{"formula": "SnGeS2", "sg": "Pmn2_1", "xc": "LDA", "hole mass (harmonic mean over directions) [m_e]": 0.307}
{"formula": "Mg2GaAl3O8", "sg": "Cm", "case": "-1.2% uniaxial strain along [010]", "xc": "PBEsol", "computed band gap [eV]": 3.40}
{"formula": "Ga3ScO6", "sg": "Cm", "case": "lattice fixed to that of Ga3AlO6", "xc": "PBEsol", "computed band gap [eV]": 3.04}
{"formula": "Hf5Al2C3", "sg": "R-3m", "xc": "PBE", "density [g/cm³]": 10.26, "mean distance to the nearest neighbour [Å]": 2.411, "lattice constant a [Å]": 3.284, "lattice constant c [Å]": 51.10, "mean distance from the Hf site to its first shell of neighbours [Å]": 2.283}
{"formula": "chalcopyrite CuInSe2", "sg": "I-42d", "case": "+1.5% biaxial strain in the (001) plane, other dimensions held", "experiment": "unstrained CuInSe2 (I-42d): highest zone-centre phonon 212 cm⁻¹ (unpolarised far-infrared reflectivity)", "xc": "PBEsol", "remark": "without LO-TO splitting", "top optical phonon [cm-1]": 199}
{"formula": "Ga4AlP5", "sg": "Cm", "case": "biaxially strained by -1% in the (001) plane", "xc": "PBE", "hole mass (harmonic mean over directions) [m_e]": 0.236, "energy relative to the unstrained cell [meV/atom]": 2.177, "mean in-plane stress, positive in tension [GPa]": -1.576}
{"formula": "Sc3In2AlN6", "sg": "P3m1", "case": "-0.75% biaxial strain in the (0001) plane", "xc": "PBEsol", "volume [Å³/atom]": 11.0}
{"formula": "SnGeBi4Te8", "case": "freestanding sheet, +2% uniaxial strain along the shortest lattice vector", "xc": "rSCAN", "ionization energy [eV]": 5.16}